Simulation summary

Mo2NbCN2 [P-6m2], (11-20) in-plane biaxial strain of +1% | r²SCAN | electronic density of states near the Fermi level (within about 0.2 eV): 0.287 states/eV per atom
IrLaSi3 [I4mm], (001) in-plane biaxial strain of -1% | PET-OMat-S (machine-learned potential) (remark: without LO-TO splitting) | top zone-centre optical mode: 380 1/cm
NiCoO3 [R-3] | PBE+U | volume per atom: 9.4 Å³ per atom
InYO3 [P3m1] | MACE-MPA-0 (machine-learned potential) (remark: without LO-TO splitting) | top zone-centre optical mode: 478 1/cm; vs experiment: InYO3 (P63cm): highest zone-centre phonon 611 cm⁻¹ (powder, 295 K, Raman)
PdPtGeSi [P2_1/m], (001) in-plane biaxial strain of +0.5% | GGA-PBE | longest center-to-vertex distance in the Ge coordination polyhedron: 2.985 Å | out-of-plane strain ε_⊥ for the (001) orientation: -0.568 %
Pb3SnSTe3 [P4/mmm], +0.5% biaxial strain in the (001) plane | LDA | strain-induced change in total energy: 0.703 meV per atom | mean in-plane stress (negative in compression): 0.737 GPa
TiZr2HfSi4 [Pm], (001) in-plane biaxial strain of -1% | r²SCAN | longest center-to-vertex distance in the Zr coordination polyhedron: 2.945 Å | out-of-plane strain ε_⊥ for the (001) orientation: 0.520 %
GeSi3O8 [C2/m], +1.5% biaxial strain in the (100) plane | GGA-PBEsol | volume per atom: 8.4 Å³ per atom